DFT results

Within r2SCAN+D3(BJ), trigonal Ga4In4S3Se5 [P3m1] (+4.5% shear strain between [1-100] and [0001]) is found to have an effective mass of electrons of 0.16 m0.

Within PBE+D3, Mg2HgZnS4 [P4mm] is found to have a calculated bandgap energy of 0.00 eV.

tetragonal Ba3O7Sn2 [I4/mmm] was studied in DFT (PBEsol), where its mass density equals 6.888 g/cm^3, its mean nearest-neighbour (NN) spacing equals 2.226 Å, its length of lattice vector a equals 4.143 Å, its unit cell dimension c equals 21.39 Å and its average Sn-site bond length (6 nearest neighbors) equals 2.070 Å. When it is measured, a = 4.129, c = 21.46 Å (powder).

Within SevenNet-l3i5 (machine-learned potential), orthorhombic GaSn [Imm2] (+2% biaxial strain in the (001) plane) (remark: doubtful: it relaxed to a cell whose proportions differ from the given one's by over 8%) is found to have an E(ε) − E(0) of 3.193 meV atom⁻¹ and a half-trace of the in-plane stress tensor (compression negative) of 1.084 GPa.

monoclinic Al2CoRh [C2/m] was studied in DFT (PBEsol) (remark: not the ground state; without LO-TO splitting), where its top zone-centre optical mode equals 384 cm^-1.

Within rev-vdW-DF2, NbMo2ReS8 [P3m1] is found to have an electronic density of states near the Fermi level (within about 0.4 eV) of 0.397 states/eV per atom, a DOS spin polarization near EF of 6.27 % and a maximum local spin moment of 0.284 μ_B.

InSb (+1% biaxial strain in the (111) plane) was studied in PBE+D4, where its V/N equals 35.8 Å³ per atom. Experimentally, unstrained InSb (F-43m) has a volume of 34.12 Å³/atom (diffraction).

rhombohedral GaIn2LuO6 [R3] was studied in MACE-MPA-0+D3(BJ) (machine-learned potential), where its V/N equals 12.2 Å³ per atom.

Within DFT (LDA), monoclinic GeNi4Si3 [Pm] (-0.75% uniaxial strain along [001]) is found to have an electronic density of states near the Fermi level (within about 0.2 eV) of 0.259 states/eV per atom, an E(ε) − E(0) of 0.355 meV atom⁻¹ and a stress along the uniaxial loading direction (positive for tension) of -1.244 GPa.

orthorhombic GePd6Si5 [Pmm2] (on the lattice of Ni6GeSi5) was studied in DFT (PBE), where its electronic density of states near the Fermi level (within about 0.4 eV) equals 0.207 states/eV per atom.

delta3-MoN was studied in r2SCAN+D3(BJ), where its electronic density of states near the Fermi level (within about 0.4 eV) equals 0.356 states/eV per atom.

hexagonal GeO4Si [P6_3mc] was studied in DFT (r2SCAN), where its formation energy from the elements equals -2.30 eV/atom.

Ruddlesden–Popper O7Sr3V2 (+2% uniaxial strain along [001]) was studied in PET-OMAD-S (machine-learned potential), where its V/N equals 12.2 Å³ per atom.

Within DFT (LDA), a sheet of HfZrN2Br2 (+6% uniaxial strain in its plane, at right angles to a shortest lattice vector, other dimensions held) is found to have an electron affinity of 4.81 eV.

Within PBE+D3(BJ), W3MoSe6Te2 [Pmm2] (remark: doubtful: the k-points may have missed a band edge, or a crossing of bands) is found to have an effective mass of electrons of 0.63 m0.

Within DFT (LDA), ZrTi3Si2Ge2 [Pmm2] is found to have an electronic density of states near the Fermi level (within about 0.2 eV) of 0.506 states/eV per atom.

Within DFT (PBEsol), RuCo5 [C2/m] (-2% biaxial strain in the (100) plane) is found to have an electronic density of states near the Fermi level (within about 0.2 eV) of 1.532 states/eV per atom, a DOS spin polarization near EF of -20.07 %, a maximum local spin moment of 1.507 μ_B, an E(ε) − E(0) of 15.33 meV atom⁻¹ and a half-trace of the in-plane stress tensor (compression negative) of -11.62 GPa.

Within DFT (PBEsol), cubic AgCl6K2Sb (at 1 GPa) is found to have a V/N of 27.8 Å³ per atom.

HfRe2 [P63/mmc] (+1.5% biaxial strain in the (0001) plane) was studied in DFT (r2SCAN), where its V/N equals 17.4 Å³ per atom.

monoclinic GaN4Y3 [C2/m] (at 6 GPa) was studied in mBJ, where its calculated direct band gap equals 2.165 eV.

orthorhombic B4NP3 [Pmm2] was studied in DFT (PBEsol), where its V/N equals 10.1 Å³ per atom.

Within DFT (PBE), rocksalt CNb (+0.8% biaxial strain in the (001) plane) is found to have an electronic density of states near the Fermi level (within about 0.2 eV) of 0.379 states/eV per atom, a mean Fermi speed of 7.913 10⁵ m/s, an E(ε) − E(0) of 3.060 meV atom⁻¹ and a half-trace of the in-plane stress tensor (compression negative) of 5.617 GPa.

ZnTe [F-43m] (+3% uniaxial strain along [110]) was studied in PBE+D3(BJ), where its V/N equals 28.5 Å³ per atom. In the lab, unstrained ZnTe (F-43m) shows a volume of 28.22 Å³/atom (diffraction).

defect chalcopyrite Al2CdTe4 was studied in DFT (LDA), where its calculated bandgap energy equals 1.62 eV.

Within DFT (PBEsol), Na2O [Pn-3m] (remark: without LO-TO splitting) is found to have a top zone-centre optical mode of 432 cm^-1.

A two-dimensional crystal of S5SeW3 (+2.25% uniaxial strain along a shortest lattice vector) was studied in Stillinger-Weber (force field), where its E(ε) − E(0) equals 5.361 meV atom⁻¹ and its 2D uniaxial stress σ (positive in tension) equals 2.618 N/m.

Within MACE-MPA-0 (machine-learned potential), AgAl [R-3m] is found to have a formation energy from the elements of -0.05 eV/atom.

monoclinic AlN4Sc3 [C2/m] was studied in DFT (r2SCAN), where its mh* (harmonic average over directions) equals 0.398 m0.

Within Stillinger-Weber (force field), orthorhombic Cd4Se3Te [Pmm2] is found to have a Voigt–Reuss–Hill shear modulus of 27.43 GPa, a modulus of elasticity (Hill average) of 69.60 GPa, a Poisson's ratio from the Hill-averaged bulk and shear moduli of 0.269, a longitudinal sound speed in the polycrystalline material of 3.869 km/s, a S-wave velocity of the polycrystalline material of 2.175 km/s and a θD^el of 234.1 K.

orthorhombic CuInO [Aem2] was studied in DFT (PBE), where its formation energy from the elements equals -0.45 eV/atom.

trigonal C4Ge2Pb3Ta3 [P3m1] was studied in DFT (r2SCAN) (remark: doubtful: it includes the strain energy of another functional's geometry), where its formation energy from the elements equals 0.64 eV/atom.

Within PET-MAD-S 1.6 (machine-learned potential), a two-dimensional crystal of BN (+1% biaxial strain in its plane) (remark: without LO-TO splitting) is found to have a top zone-centre optical mode of 1183 cm^-1.